Crystal  Symmetry  Case  Theory  Remark  Result  experiment
Ta₂O₅  Pmmn, No. 59  Si_O defect (site 1 of 3), 5% Si-doped  mTASK  -  computed largest energy gap near the Fermi level 1.443 eV; computed gap between the highest occupied and lowest unoccupied levels 0.901 eV  undoped Ta2O5 (phase not stated): band gap = 3.9 eV
SrZrGeO₅  C2/c, No. 15  neutral V_O defect (site 1 of 3), 32-atom supercell  hybrid DFT (HSE06)  -  computed largest energy gap near the Fermi level 4.443 eV; computed gap between the highest occupied and lowest unoccupied levels 1.110 eV  -
MgGeP₂  I4̄2d, No. 122  Ta_Mg defect, 10% Ta-doped  hybrid DFT (HSE06)  -  computed largest energy gap near the Fermi level 0.750 eV; computed gap between the highest occupied and lowest unoccupied levels 0.225 eV; total spin moment ms of the cell 1 μ_B; maximum local spin moment 0.452 μ_B  undoped MgGeP2 (sphalerite, F-43m): band gap = 2.0 eV
InGa₂Al₃P₆  P4̄m2, No. 115  Ni_Ga defect, substitution level 1/4  r²SCAN+rVV10  -  computed largest energy gap near the Fermi level 0.902 eV; computed gap between the highest occupied and lowest unoccupied levels 0.000 eV  -
2H-SiC  P63mc  Cu substituting for Si, 1 in 36  hybrid DFT (HSE06)  doubtful: the moment doesn't fit the electron count, so bands are partly filled on this k-mesh  computed largest energy gap near the Fermi level 1.785 eV; computed gap between the highest occupied and lowest unoccupied levels 0.000 eV; total spin moment ms of the cell 1.5 μ_B; maximum local spin moment 0.378 μ_B  undoped SiC (2H, P63mc): band gap = 3.2 eV
CaFeSbO5  C2/c  Cd substituting for Fe, 1 in 4  r²SCAN+rVV10  doubtful  computed largest energy gap near the Fermi level 0.696 eV  -
Mg₃Ga₂Si₃N₈  P4̄, No. 81  Ni_Ga defect (site 1 of 2), substitution level 1/4  DFT (PBEsol)  doubtful  computed largest energy gap near the Fermi level 1.005 eV  -
wurtz-stannite AgCd₂GaS₄  -  -  N12  -  computed largest energy gap near the Fermi level 1.369 eV; computed gap between the highest occupied and lowest unoccupied levels 1.369 eV  band gap = 2.28 eV (single crystal, 297 K, optical absorption edge)
Tl₅Se₂I  I4/mcm, No. 140  -  hybrid DFT (HSE06)  -  computed largest energy gap near the Fermi level 1.172 eV; computed gap between the highest occupied and lowest unoccupied levels 1.172 eV  -
SrMg₂CrN₄  Pmn2₁, No. 31  O_N defect (site 1 of 3), substitution level 1/16  hybrid DFT (HSE06)  -  computed largest energy gap near the Fermi level 2.020 eV; computed gap between the highest occupied and lowest unoccupied levels 2.020 eV; total spin moment ms of the cell 1 μ_B; maximum local spin moment 0.888 μ_B  -
Ge₂Si  Pmm2, No. 25  neutral Si_Ge defect (site 8 of 8), 48-atom supercell  HSEsol+SOC  -  computed largest energy gap near the Fermi level 0.745 eV; computed gap between the highest occupied and lowest unoccupied levels 0.745 eV  -
Rb₂PdN₂O₄Cl₂  Cmce, No. 64  -  hybrid DFT (HSE06)  -  computed largest energy gap near the Fermi level 3.031 eV; computed gap between the highest occupied and lowest unoccupied levels 3.031 eV  -
Ga₂GeS  I4̄2d, No. 122  Si_Ge defect, substitution level 1/8  DFT (PBEsol)  -  computed largest energy gap near the Fermi level 0.720 eV; computed gap between the highest occupied and lowest unoccupied levels 0.720 eV  -
GaAl₃B₄N₈  Cm, No. 8  P_N defect (site 3 of 8), substitution level 1/16  DD-RSH-CAM  -  computed largest energy gap near the Fermi level 3.397 eV; computed gap between the highest occupied and lowest unoccupied levels 3.397 eV  -
zinc-blende MgSe  F-43m  Hf substituting for Mg, 1 in 27  DD-r²SCANH  doubtful  computed largest energy gap near the Fermi level 3.422 eV  undoped MgSe (zinc blende, F-43m): band gap = 4.05 eV (300 K)
HgZn5S4Te2  R3  Sb substituting for S (site 1 of 2), 1 in 8  hybrid DFT (HSE06)  -  computed largest energy gap near the Fermi level 0.980 eV; computed gap between the highest occupied and lowest unoccupied levels 0.000 eV  -
Ge8S3Se4Te  Pm  -  B3LYP  -  computed largest energy gap near the Fermi level 1.863 eV; computed gap between the highest occupied and lowest unoccupied levels 1.863 eV  -
KSO4  P-1  neutral O interstitial, 24-atom cell  DFT (PBEsol)  -  computed largest energy gap near the Fermi level 3.944 eV; computed gap between the highest occupied and lowest unoccupied levels 3.944 eV  -
CsBeCl₃  C2/m, No. 12  Br_Cl defect (3-fold site), substitution level 1/18  DFT (PBEsol)  -  computed largest energy gap near the Fermi level 5.538 eV; computed gap between the highest occupied and lowest unoccupied levels 5.538 eV  -
Be₃CdZn₃S₇  R3m, No. 160  neutral V_S defect (site 6 of 7), 42-atom supercell  B1WC  -  computed largest energy gap near the Fermi level 3.034 eV; computed gap between the highest occupied and lowest unoccupied levels 3.034 eV  -
Ba2LaTaO6  R-3  Lu substituting for Ba, 1 in 8  BEEF-vdW  -  computed largest energy gap near the Fermi level 3.865 eV; computed gap between the highest occupied and lowest unoccupied levels 0.000 eV  -
Mo₃S₂SeTe₃  Cm, No. 8  Fe_Mo defect (next to 1 S, 2 Se and 3 Te), substitution level 1/15  hybrid DFT (HSE06)  -  computed largest energy gap near the Fermi level 0.531 eV; computed gap between the highest occupied and lowest unoccupied levels 0.531 eV; total spin moment ms of the cell 2 μ_B; maximum local spin moment 3.172 μ_B  -
PoI4  P-1  -  HSE06+D3(BJ)  -  computed largest energy gap near the Fermi level 2.322 eV; computed gap between the highest occupied and lowest unoccupied levels 2.322 eV  -
SrMg₂Ti₂O₇  Imm2, No. 44  -  DD-r²SCANH  -  computed largest energy gap near the Fermi level 4.556 eV; computed gap between the highest occupied and lowest unoccupied levels 4.556 eV  -